HoOH (F-43m): theory against experiment

### Lattice constant a
| source | value | notes |
|---|---|---|
| PBEsol | 5.213 Å | calculated |
| expt. | 5.276 Å | powder diffraction |